First-principles data

LDA predicts that V<sub>2</sub>SnNiO<sub>8</sub> [#12] has a volume of 11.8 Å³ per atom.

rev-vdW-DF2 predicts that In<sub>4</sub>ISe<sub>2</sub>S [#8] (at 1 GPa) has a volume of 28.2 Å³ per atom.

EAM (force field) gives γ′-Co<sub>3</sub>Ta (at 1.5 GPa) a volume of 12.3 Å³ per atom. In experiments on Co3Ta (Pm-3m) at ambient pressure, the volume is 12.36 Å³/atom (diffraction).

PET-MAD-S 1.6+D3(BJ) (machine-learned potential) predicts that bazirite (ZrBaSi<sub>3</sub>O<sub>9</sub>) (-3% biaxial strain in the (0001) plane) has a volume of 13.7 Å³ per atom.

r²SCAN predicts that Ag2CuSn [P21/m] (-0.75% biaxial strain in the (010) plane) has a volume of 17.2 Å³ per atom.

PBE predicts that 2H-Ge has a volume of 24.0 Å³ per atom. Experimentally, Ge (Fd-3m) has a volume of 22.63 Å³/atom (diffraction).

PBE gives SrPbHf2O6 [P4/mmm] a volume of 14.4 Å³ per atom.

SCAN gives Pt2Al3 [P-3m1] (at 16 GPa) a volume of 14.4 Å³ per atom.

PET-OMat-S (machine-learned potential) gives CuPbAlAs2 [Pmmm] a volume of 26.5 Å³ per atom.

PBE predicts that KSbO<sub>2</sub>S [#99] has a volume of 19.7 Å³ per atom.

PET-OMat-S (machine-learned potential) predicts that HfZr3S8 [R-3m] has a volume of 19.4 Å³ per atom.

MACE-MPA-0 (machine-learned potential) gives TaNb<sub>4</sub>C<sub>2</sub>N<sub>3</sub> [#187] a volume of 11.2 Å³ per atom.

PBEsol predicts that ZnCdMg<sub>2</sub>O<sub>4</sub> [#156] (-1% biaxial strain in the (11-20) plane) has a volume of 12.7 Å³ per atom.

PBEsol predicts that Sn<sub>2</sub>InNi [#187] has a volume of 22.0 Å³ per atom.

MACE-MPA-0 (machine-learned potential) gives In<sub>2</sub>Zn<sub>2</sub>O<sub>5</sub> [#194] a volume of 13.5 Å³ per atom.

PBE+D3(BJ) predicts that SrH<sub>4</sub>O<sub>3</sub> [#26] (+0.8% biaxial strain in the (100) plane) has a volume of 9.4 Å³ per atom.

PET-OMat-S (machine-learned potential) gives In<sub>3</sub>Au [#223] a volume of 24.6 Å³ per atom.

PBE predicts that YScV2O6 [P-3m1] has a volume of 12.0 Å³ per atom.

PBE gives CdNiO2 [R-3m] (+2.4% biaxial strain in the (0001) plane) a volume of 11.6 Å³ per atom.

PBE+D3(BJ) gives WHfS<sub>2</sub>Se<sub>2</sub> [#156] (at 0.5 GPa) a volume of 20.3 Å³ per atom.

PBEsol predicts that BiCd<sub>2</sub>Br [#156] has a volume of 35.1 Å³ per atom.

PBE+D3 predicts that stishovite (SiO<sub>2</sub>) (at 6 GPa) has a volume of 7.8 Å³ per atom. Experimentally, SiO2 (P42/mnm) at ambient pressure has a volume of 7.75 Å³/atom (diffraction).

r²SCAN predicts that Ti<sub>3</sub>Zr<sub>2</sub>N<sub>5</sub> [#139] has a volume of 10.7 Å³ per atom.

SevenNet-0 (machine-learned potential) gives ZrHfO<sub>4</sub> [#88] a volume of 11.5 Å³ per atom.

PBEsol gives ZnCdGe<sub>2</sub>O<sub>6</sub> [#146] a volume of 10.6 Å³ per atom.

MACE-MPA-0 (machine-learned potential) gives Bi2MoO6 [Cmce] a volume of 14.1 Å³ per atom. In the lab, Bi2MoO6 (Pca21) shows a volume of 13.59 Å³/atom (diffraction).

PBEsol predicts that AlGa<sub>3</sub>As<sub>4</sub> [#25] (+3% uniaxial strain along [100]) has a volume of 23.1 Å³ per atom.

PBE+D3 predicts that GeSe<sub>2</sub> [#72] has a volume of 29.7 Å³ per atom.

PBEsol gives Cu [#225] a volume of 11.4 Å³ per atom. Experimentally, it has a volume of 11.81 Å³/atom (diffraction).

r²SCAN predicts that Ta3VO10 [Pm] (+0.8% biaxial strain in the (001) plane) has a volume of 13.5 Å³ per atom.

SevenNet-l3i5 (machine-learned potential) gives K4ZnP2 [#166] ((0001) biaxial strain, ε = -0.5%) a volume of 34.7 Å³ per atom. When unstrained K4ZnP2 (R-3m) is measured, the volume is 34.53 Å³/atom (diffraction).

PBEsol gives PdPt<sub>7</sub>GeSi<sub>7</sub> [#6] (+3% biaxial strain in the (001) plane) a volume of 15.5 Å³ per atom.